Calculated properties

| compound | symmetry | system | theory | remark | computed energy gap [eV] | observed |
|---|---|---|---|---|---|---|
| Cd6Te5Se | Cm | - | HLE17 | - | 1.23 | - |
| MnAgO2 | C2/m | (100)-plane biaxial strain: -2% | LDA | not the ground state | 0.00 | unstrained MnAgO2 (C2/m): band gap = 1.43 eV (powder, indirect optical transition) |
| ZrSrSO6 | P312 | under +3.6% shear between [11-20] and [0001] | PBEsol | - | 2.31 | - |
| 2H-MoTe2 | - | external pressure of 3 GPa | HSE03 | - | 0.82 | MoTe2 (2H, P63/mmc) at ambient pressure: band gap = 1.0 eV |
| ordered AgAuSe0.25S0.75 | Cm | - | GW (G₀W₀@r²SCAN) | - | 1.32 | - |
| CuLuNO | P4/mmm | - | LDA | - | 0.00 | - |
| MoTi5C3N3 | P3m1 | - | r²SCAN+SOC | - | 0.00 | - |
| LiSrO2 | P4/mmm | keeping the SrAgO2 lattice | r²SCAN+D3(BJ)-ATM | - | 0.00 | - |
| Si2CSn | Fmm2 | (001)-plane biaxial strain: +3.6% | optB88-vdW | doubtful: the gap is so narrow that the bands may be crossed or inverted | 0.06 | - |
| AlPtCoMn | F-43m | - | r²SCAN | - | 0.00 | - |
| MoVSe4 | P-6m2 | - | BEEF-vdW | doubtful: the gap is so narrow that the bands may be crossed or inverted | 0.09 | - |
| MoN2 | P-6m2 | - | PBEsol+DMFT | - | 1.12 | - |
| CuPt-ordered GaP0.5As0.5 | - | +1% (0001) biaxial strain, out-of-plane dimension fixed | TPSSh | - | 1.62 | unstrained GaP0.5As0.5 (alloy, F-43m): band gap = 2.05 eV |
| BiNiHf | F-43m | (110)-plane biaxial strain: +1.5% | HSE06 | - | 0.00 | - |
| Nb2ZnB6 | P6/mmm | - | HSE06 | - | 0.00 | - |
| α-quartz GeO2 | - | under +6.75% shear between [1-100] and [11-20] | M05 | - | 6.45 | unstrained GeO2 (hexagonal, quartz type, P3121): band gap = 6.6 eV |
| K4H3F | I4/mmm | at 6 GPa | r²SCAN | - | 4.09 | - |
| C6H4ClNO2 | P1 | external pressure of 2 GPa | mBEEF | - | 3.25 | - |
| Ca3Nb2O8 | R-3m | - | DD-RSH-CAM | - | 7.40 | - |
| CaAl2Si2-type Cd2BaAs2 | - | external pressure of 2 GPa | r²SCANh | - | 1.27 | Cd2BaAs2 (P-3m1) at ambient pressure: band gap = 0.73 eV (powder, photoluminescence) |
| ordered Cd0.5Zn0.5S0.25Te0.75 | Pmm2 | - | r²SCANh | - | 1.66 | - |
| NaO | P-6m2 | - | HSE06 | - | 3.54 | - |
| Zn3AuMg2 | R-3m | - | r²SCAN | - | 0.00 | - |
| NbBiO4 | Cmc21 | ε = +2.25% along [010], all other strain components zero | HSE06 | - | 3.69 | unstrained NbBiO4 (phase not stated): band gap = 2.6 eV |